r2SCAN+rVV10 run on Ni₂MnI₂ in P3̄m1 finished: mean atomic volume = 21.5 Å³/atom
GGA-PBE run on SrMgSi₂O₆ in C2/c finished: mean atomic volume = 11.9 Å³/atom
r²SCAN run on NaGeNbO5 in C2/c finished: mean atomic volume = 12.9 Å³/atom [measured: NaGeNbO5 (P21/c): volume = 12.87 Å³/atom (diffraction)]
r2SCAN+rVV10 run on CsScSe₂ in R3̄m finished: mean atomic volume = 28.7 Å³/atom